Ru2Co3Ni3 [P4mm] by SevenNet-0 (machine-learned potential) -> B_0 227 GPa
W7Cr [C2/m, No. 12] by PET-OMat-S (machine-learned potential) -> ΔE_f 0.04 eV atom⁻¹
CaH2 [P42/mnm, No. 136] by DFT-r2SCAN -> calculated minimum vertical band gap 3.299 eV
rhombohedral BaTiO3 [R3m], -1.2% biaxial strain in the (0001) plane by DFT-PBE -> V/N 13.1 Å^3/atom [experimental value: unstrained BaTiO3 (R3m): volume = 12.84 Å³/atom (diffraction)]
LiBiH6 [R-3, No. 148] by AM05 (remark: doubtful) -> density of electronic states g(E) within roughly 0.2 eV on either side of the Fermi level 0.087 states/eV per atom
Cd3ZnI8, two-dimensional structure by HSE06@PBE -> calculated minimum vertical band gap 3.228 eV
Ti8Si5Ge3 [P2/m, No. 10] by PET-MAD-S 1.6 (machine-learned potential) -> B_0 124 GPa
2H-WSe2 [P63/mmc, No. 194], ε_[0001] = -1.2%, uniaxial by GFN1-xTB (tight binding) -> total energy per atom referenced to zero strain 0.681 meV per atom, stress along the uniaxial loading direction (positive for tension) -1.036 GPa
zinc-blende ZnS, ε_[110] = +0.5%, uniaxial by DFT-PBE (remark: without LO-TO splitting) -> highest-frequency Γ mode without LO–TO splitting 261 1/cm [experimental value: unstrained ZnS (F-43m): highest zone-centre phonon = 278 cm⁻¹ (at 16 K, by Raman scattering)]
cubic LaTiO3 [Pm-3m, No. 221] by AM05 (remark: doubtful: it includes the strain energy of another functional's geometry) -> ΔE_f -3.40 eV atom⁻¹
Ta2Si [I4/mcm, No. 140], biaxially strained by +2% in the (100) plane by MACE-MPA-0 (machine-learned potential) -> total energy per atom referenced to zero strain 13.76 meV per atom, average in-plane stress (tensile positive) 6.727 GPa
SnSi3 [R3m] by MACE-MPA-0 (machine-learned potential) -> ΔE_f 0.12 eV atom⁻¹